LiCa2AgP2 (P-6m2)
functional: PBEsol
formation energy: -0.89 eV/atom

Ge2Si11C (Imm2), +2.4% biaxial strain in the (100) plane
functional: SCAN+rVV10
density of states within about 0.4 eV of the Fermi level: 0.046 states/eV per atom

TaMo2WTe8 (Imm2)
functional: HSE06
computed band gap: 0.00 eV

In4AlP3Sb2 (Imm2), P = 2 GPa
functional: HSE06
lattice constant a: 4.238 Å
lattice constant b: 4.266 Å
lattice constant c: 30.01 Å
density: 5.035 g/cm³
mean distance to the nearest neighbour: 2.573 Å
shortest distance from P to its first shell of neighbours: 2.434 Å

Pb2CdSnS4 (P4mm), +1.5% biaxial strain in the (001) plane
functional: PET-OMat-S (machine-learned potential)
volume: 25.9 Å³/atom

Rb2CuMnCl6 (P-3m1)
functional: HSE06
remark: doubtful
largest spin moment on one atom: 4.523 μB

La2Li3AlSn4 (P-4m2)
functional: r2SCAN
density of states within about 0.2 eV of the Fermi level: 0.099 states/eV per atom

Hf3Pt2NiAl3 (P-62m), +2.4% axial strain in the [0001] direction
functional: MS-PBEl
density of states within about 0.2 eV of the Fermi level: 0.388 states/eV per atom

LuS2 (C2/m)
functional: PBEsol
bulk modulus: 80 GPa

FePt3Cu2 (P4/mmm)
functional: PBEsol
volume: 13.4 Å³/atom

TiNi5 (Cmmm)
functional: SevenNet-l3i5 (machine-learned potential)
shear modulus (Hill average): 65.40 GPa
Young's modulus (Hill average): 175.4 GPa
Poisson's ratio (Hill average): 0.341
longitudinal speed of sound in a polycrystal: 5.714 km/s
transverse speed of sound in a polycrystal: 2.808 km/s
elastic Debye temperature: 417.2 K

Sc4SiS4 (Cc)
functional: r2SCAN
volume: 19.6 Å³/atom

C3H7PO2 (P-1)
functional: AK13
remark: doubtful
mean electron effective mass: 4.53 m_e

NiCuIn2Bi4 (P3m1), same cell size and shape as AuCuIn2Bi4
functional: r2SCAN
mean distance to the nearest neighbour: 2.882 Å
mean distance from the Ni site to its 8 nearest neighbours: 2.826 Å

Hf4Si2CN (P-3m1)
functional: r2SCAN
bulk modulus: 179 GPa

C24H56BiI9N4 (P-1), +1.5% axial strain in the [010] direction
functional: r2SCAN+SOC
computed band gap: 2.18 eV
experiment: unstrained C24H56BiI9N4 (P-1): optical gap = 1.58 eV (absorption onset)